Calculated properties

Compound, Space group, System, Functional, Remark, Result, experimental value
gas-phase reaction Ti(NMe2)3(OEt) → Ti(NMe2)3 + OEt, -, -, a collision-limit estimate on ωB97M-V//PBE0-D3(BJ), "not checked against measurements; unsure, as CCSD(T) disagrees", "log10 k_∞ (s⁻¹), upper bound, 200 °C -27.0; log10 k_∞ (s⁻¹), upper bound, 300 °C -18.8; log10 k_∞ (s⁻¹), upper bound, 400 °C -13.1", -
"bare Si(100), with buckled dimers (p(2×2))", -, "surface Si atom (bonded to 3 Si, and to O of the adsorbate; 0.5 Å below the adsorbate-free surface's top heavy atom) beside intact adsorbed EtOH, coverage 0.85 per nm²", r2SCAN+rVV10, -, shortest Si–Si bond 2.35 Å; longest Si–Si bond length 2.39 Å; length of the Si-O bond to the adsorbed species 1.89 Å, -
Nb vacancy on Al-terminated D022 Al3Nb(110), -, "ideal cut, lowest-energy termination", RPBE + transition-state theory with r2SCAN vibrations, "the same calculation in r2SCAN missed its lab check on pure metals' adatoms; a lower path may exist; an unusually large prefactor, for which the harmonic approximation is untested", "log10 of the in-plane defect diffusivity perpendicular to [-110] in cm²/s at 300 °C -35.9; lg(δD) for surface mass transport, δD in cm³/s, T = 100 °C, across [-110], stoichiometric crystal -89.5; lg(δD) for surface mass transport, δD in cm³/s, T = 300 °C, across [-110], stoichiometric crystal -59.9; lg(δD) for surface mass transport, δD in cm³/s, T = 400 °C, across [-110], stoichiometric crystal -51.7", -
a-InGaZnO (In:Ga:Zn = 2:2:1), -, "Zn atom (bonded to 4 O at 1.95 to 2.01 Å), defect-free, quenched sample 5", r2SCAN, such values missed their lab check; a learned potential made the glass, nuclear quadrupole coupling constant C_Q of ⁶⁷Zn 18.9 MHz; EFG asymmetry parameter η 0.68, -
amorphous Si3N4 with 4.3 NH2 and 4.3 NH per nm², -, "reaction Mo(CO)6 → MoC6O6(NH2)* (in which the surface's Si-N bond parts, with what it took from the surface in brackets) at a full inhibitor layer of trichloro(propyl)silane (bound by Si(nPr)Cl3 + H* → SiC3H7Cl2* + HCl; 2.6 per nm²), 1.16 nm² cell, gas at 10 Pa", transition-state theory on ωB97M-V//r2SCAN+rVV10, not checked against measurements; a higher saddle may lie on the way; an unconfirmed saddle; its edge-sharing tetrahedra may be unusually reactive; one patch of a glass that a learned potential made; the slab has a lower form; with estimated vibrations, base-10 logarithm of the unimolecular rate constant from the adsorbed state in s⁻¹ at 250 °C -20.6, -
L12 MgAg3, Pm-3m, -, RPBE, -, lattice parameter a 4.220 Å, a = 4.109 Å (diffraction)
Si0.5Ge0.5(100)-(2×1) with one H per dimer atom, -, "etch step H2O2(g) → H2O (near the surface, with no covalent bond to it) + O (on its neighbour Ge and the site's own Si), with the surface's Ge-Si parted (the first reaction of H2O2 near the Si-Ge dimer bond of (*Ge)2(*GeH)SiH), at a site where one Si atom starts bonded to H at 1.49, Ge at 2.38, Ge at 2.39, Ge at 2.44 Å, 1.22 nm² cell", r2SCAN+rVV10, one random arrangement of the alloy, "r‡(O-O), bond cleaved in the reaction 1.70 Å; lower limit of the imaginary vibrational frequency at the transition state 400 cm⁻¹", -
a free-standing (11-20) film of 8 cation layers cut from hexagonal (P-3m1) La2O3, -, "indexed on a 3.9 × 3.9 × 6.1 Å cell, bare", one-shot HSE06 on r2SCAN+rVV10 orbitals and geometries, this method missed its lab check; the k-mesh can miss a band edge, ionization energy (IE) from the bulk VBM to the mean vacuum level of the two faces 5.08 eV, -
asymmetric 21.8° grain boundary (1 -5 3)/(1 -17 5) (Σ21) in fcc Ir, -, -, LAK + Landauer transport, the same calculation in r2SCAN missed its lab check, specific resistance (resistance × area) 0.509 fΩ m²; mean electron reflectance with the (1 -5 3) grain as the incident side 50.4 %; mean electron reflectance with the (1 -17 5) grain as the incident side 50.5 %; areal Landauer conductance 0.9916 ×10¹⁵ S/m², -
Ru(0001) with 4.0 F/nm² on the terrace, -, "etch step *RuOF2 + *F → RuOF3(g) (the Ru is an adatom, and takes F from the terrace), 1.01 nm² cell", RPBE//r2SCAN+rVV10, not checked against measurements; other bonds change too; the open-shell product is less sure, ΔE_r for forming the separated products 2.92 eV; desorption energy (E_des) of the gas-phase product 2.83 eV; energy to desorb the gaseous product from its lowest-energy adsorbed form found 2.52 eV, -
gas-phase reaction Ge(NEtMe)4 + HF → GeF(NEtMe)3 + HNEtMe, -, -, ωB97M(2)//PBE0-D3(BJ), not checked against measurements, reaction enthalpy at 298 K -56.1 kJ/mol, -
Pca2₁ ZrO2 with Sc on 6.25% and Ta on 6.25% of the cation sites, -, "stress-free, one quasi-random Zr28Sc2Ta2O64 cell", r2SCAN+rVV10, -, mass density 6.222 g/cc; effective frequency of the polar phonons 307 cm⁻¹, -
InGaZnO4 (R3m) with [Hf_In] = 7.7×10²⁰ cm⁻³ (6.25% of all In sites), -, "crystal with Ga and Zn in separate layers, periodic array of neutral dopants, at the undoped r2SCAN lattice, site symmetry 3m, no spin-orbit coupling", TASK on r2SCAN geometries, "not checked against measurements; another form is close in energy, and other methods may prefer it", "centroid of the Hf d resonance in the conduction band with respect to the VBM 5.80 eV; lower edge of the resonant Hf d level in the CB with respect to the VBM 5.49 eV; top of the Hf d states in the conduction band, measured from the valence band maximum 6.32 eV; degree of filling of the Hf d-derived band lying in the conduction band 0.0 %; percentage hafnium character of the resonant Hf d level in the conduction band 44 %", -
gaseous WCl4⁺, -, "doublet, cation of: tungsten tetrachloride", ωB97X-D3(BJ), -, W–Cl distance (center to ligand) 2.176 Å; smallest Cl–W–Cl valence angle 107 deg; maximum Cl–W–Cl valence angle 115 deg, -
3C-SiC, F-43m, "C on Si's site, in its lowest form at each charge", HSE06, not checked against measurements, "principal value of the isotropic elastic dipole tensor, P, for q = 0 (positive = expansive) -14.5 eV", -
gas-phase dissociation SnMe2I2⁺ (rearranged) → SnMe2I + I⁺, -, -, ωB97M-V//ωB97X-D3(BJ), not checked against measurements, 0 K dissociation energy 4.37 eV, -
third intermediate in the aqueous cleavage of the Si-N bond of Si(NHSiH3)2F-NHSiH3 (a cluster model of silicon nitride) by HF with acetic acid, -, "3 further explicit waters, etchant at 1 mol/L, its parts already together, associative path; at this point: adduct", ωB97M-V/SMD//B3LYP-D4, -, Si(central)–N(leaving) Wiberg index 0.51; intrinsic atomic orbital (IAO) charge on the Si center 1.83 e; IAO-derived partial atomic charge on the N being displaced -0.94 e, -
amorphous Ga2O3, -, "Ga atom (with a share of the trapped electrons; neighbours O at 1.92, 1.98, 2.00 and 2.05 Å; nearest metal Ga at 2.63 Å; 1.58 Å from the defect) at an O vacancy (charge 0; the missing O was bonded to 3 Ga; nearest metals Ga at 1.5 Å, Ga at 1.6 Å, Ga at 2.5 Å, Ga at 3.3 Å and Ga at 3.3 Å)", LAK ΔSCF on r2SCAN geometries, not checked against measurements; a learned potential made the glass, Ga 2p binding energy relative to the average for gallium in the defect-free film -0.45 eV, -
the gas-phase reaction MoF6 + Si(NH2)(OSiH3)3 → Mo(NHSi(OSiH3)3)F5 + HF, -, second reactant: a molecular model of an amino group on oxide; surface modeled: silicon oxynitride, transition-state theory with Eckart tunneling on ωB97M-V//ωB97X-D3(BJ), not checked against measurements, common logarithm of the high-pressure limiting rate coefficient in cm³ molecule⁻¹ s⁻¹ at 100 °C -25.9; common logarithm of the high-pressure limiting rate coefficient in cm³ molecule⁻¹ s⁻¹ at 200 °C -24.0; common logarithm of the high-pressure limiting rate coefficient in cm³ molecule⁻¹ s⁻¹ at 300 °C -22.7; common logarithm of the high-pressure limiting rate coefficient in cm³ molecule⁻¹ s⁻¹ at 400 °C -21.8, -
amorphous InGaZnO4 generated with a cooling rate of 270 K/ps, -, "14 O atoms (those within 4 Å of the defect) at an O vacancy (charge +2; the missing O was bonded to 1 In and 2 Ga; nearest metals Ga at 2.1 Å, In at 2.2 Å, Ga at 2.4 Å, Zn at 3.0 Å and Ga at 3.0 Å)", r2SCAN, "not checked against measurements; a learned potential made the glass; includes a lasting rearrangement of the glass; without the cell's charged background, about 0.2 eV higher per unit of positive charge", mean initial-state chemical shift in O 1s binding energy with respect to the same sites in the defect-free host 0.09 eV, -
aqueous cleavage of the Si-Si bond of Si(OSiH3)(SiH3)(OH)-SiH3 (a cluster model of silicon with oxygen) by water, -, "3 further explicit waters, in pure water, associative path", ωB97M-V/C-PCM//B3LYP-D4, this method missed its lab check, Gibbs energy of activation at 25 °C taken as the largest increase from the reactants or any preceding minimum 97.6 kJ/mol; log10 of the Eyring rate constant per bond (s⁻¹) in pure water at 25 °C -4.3, -
gas-phase reaction Sn(OMe)4 + HF → SnF(OMe)3 + MeOH, -, -, r2SCAN-D4//PBE0-D3(BJ), not checked against measurements, reaction enthalpy at 298 K -36.5 kJ/mol, -
"first Si-N cleavage intermediate (silicon nitride cluster model Si(NH2)2F-NHSiH3, etching species HF2⁻, aqueous)", -, "1 further explicit water, etchant at 1 mol/L, associative path; at this point: adduct", B3LYP-D4/C-PCM, -, Si–N distance to the leaving group 1.745 Å, -
hydroxylated α-Al2O3(0001) slab bearing 15.3 bridging OH per square nanometer of surface, -, "band of the symmetric Mo-F stretch of F bonded to Mo (mixed with the bend of OH bonded to two Al; one mode per cell) at the reacting site after the step O-H* + O-MoF5* → (O)2MoF4* + HF (earlier: MoF6 binds at O-H and loses F as HF), 1.4 nm² cell", PBEsol, "such values missed their lab check in r2SCAN+rVV10; the product may have lower forms; less sure, as it couples to atoms that were held", harmonic frequency 605 cm⁻¹, -
gaseous N2F2, -, name: difluorodiazene, CCSD(T)//ωB97X-D3(BJ), -, vertical ionisation energy (VIE) 13.88 eV; adiabatic ionization potential 12.71 eV, -
amorphous In-Ga oxide (In:Ga = 1:1), -, "Ga atom (bonded to 4 O; 2.89 Å from the defect) at an O vacancy (charge +2; the missing O was bonded to 1 In and 3 Ga; nearest metals In at 2.0 Å, Ga at 2.3 Å, Ga at 2.5 Å, Ga at 2.6 Å and Ga at 2.9 Å)", HSE06 on r2SCAN geometries, such values missed their lab check; a learned potential made the glass, ⁷¹Ga C_Q 34.0 MHz, -
amorphous oxide of Ga and Zn in the atomic ratio 1:1, -, "Zn atom (neighbours O at 1.98, 2.03, 2.07, 2.09 and 2.16 Å; nearest metal Ga at 2.92 Å; 4.75 Å from the defect) at an O vacancy holding one H (charge 0; as H on metal; the missing O was bonded to 2 Ga and 1 Zn; nearest metals Ga at 1.8 Å, Ga at 2.0 Å, Zn at 2.4 Å, Ga at 3.6 Å and Ga at 3.7 Å)", LAK on r2SCAN geometries, not checked against measurements; a learned potential made the glass; the isotropic part lacks core polarization; this form is never the stable one in HSE06, A_iso(⁶⁷Zn) 9.8 MHz; ⁶⁷Zn hyperfine coupling A_xx (smallest-magnitude principal value) 8.7 MHz; ⁶⁷Zn hyperfine tensor eigenvalue of second-largest magnitude 9.4 MHz; largest-magnitude principal value of the ⁶⁷Zn hyperfine tensor 11.2 MHz, -
gaseous HfCp2Cl2, -, 10 Pa in 100 Pa of N2, unimolecular rate theory on r2SCAN-D4//PBE0-D3(BJ), the same calculation in ωB97M-V missed its lab check on main-group rates, "upper bound on the total one-step unimolecular decomposition rate constant, as log10(k/s⁻¹), at 100 °C -29.0; upper bound on the total one-step unimolecular decomposition rate constant, as log10(k/s⁻¹), at 200 °C -18.5; upper bound on the total one-step unimolecular decomposition rate constant, as log10(k/s⁻¹), at 300 °C -11.7; upper bound on the total one-step unimolecular decomposition rate constant, as log10(k/s⁻¹), at 400 °C -6.9; temperature for an upper-limit total one-step unimolecular decomposition rate of 0.01 s⁻¹ 550 °C", -
amorphous SiO2 with 4.1 OH/nm², -, "reaction O-H* + Ru(EtCp)2 → O-Ru(EtCp)* + EtCpH (Ru(EtCp)2 = bis(ethylcyclopentadienyl)ruthenium) at a full inhibitor layer of CF3COOH (bound by CF3COOH + OH* → C2O2F3* + H2O; 3.4 per nm²), less one molecule per cell,, 1.45 nm² cell", ωB97M-V//r2SCAN+rVV10, not checked against measurements; an unconfirmed saddle; one patch of a glass that a learned potential made; the slab has a lower form, energy of the transition state with respect to the separated reactants 1.93 eV; transition-state energy relative to the adsorbed state 2.86 eV, -
ordered Hf0.5Zr0.5O2, "Pc, #7", "O self-interstitial, polar orthorhombic phase, Hf and Zr in alternate (001) planes, charge -1, spin 1/2, about C1 symmetry, nucleus: O with 1 O at 2.00 Å, 2 Zr at 2.07 to 2.09 Å and 1 Hf at 2.33 Å, part of the defect, 2.0 Å from the atom with the most spin", HSE06, this charge is never the stable one, oxygen-17 hyperfine interaction tensor eigenvalue closest to zero -22.9 MHz; intermediate-magnitude principal value of the ¹⁷O hyperfine tensor -23.1 MHz; oxygen-17 hyperfine interaction tensor eigenvalue farthest from zero -209 MHz; core-polarisation term of the isotropic ¹⁷O HFCC 53.3 MHz, -
Al2Cu, "I4/mcm, #140", "(2 1 1)-oriented surface, outer planes as cut: Cu/Cu/Al/Al at depths of 0.0/1.2/1.4/1.7 Å, axes: 6.0 × 6.0 × 4.9 Å", r2SCAN+rVV10//rev-vdW-DF2, not checked against measurements; in this method the crystal is unstable against its neighbouring phases, surface energy (at mid-range chemical potentials) 1.88 J m⁻², -
amorphous In-Ga-Zn oxide (In:Ga:Zn = 10:1:1), -, "O atom (bonded to 2 In and 1 Ga at 1.81 to 2.13 Å), defect-free, quenched sample 1", HSE06 on r2SCAN geometries, such values missed their lab check; a learned potential made the glass, oxygen-17 quadrupolar coupling C_Q 4.91 MHz, -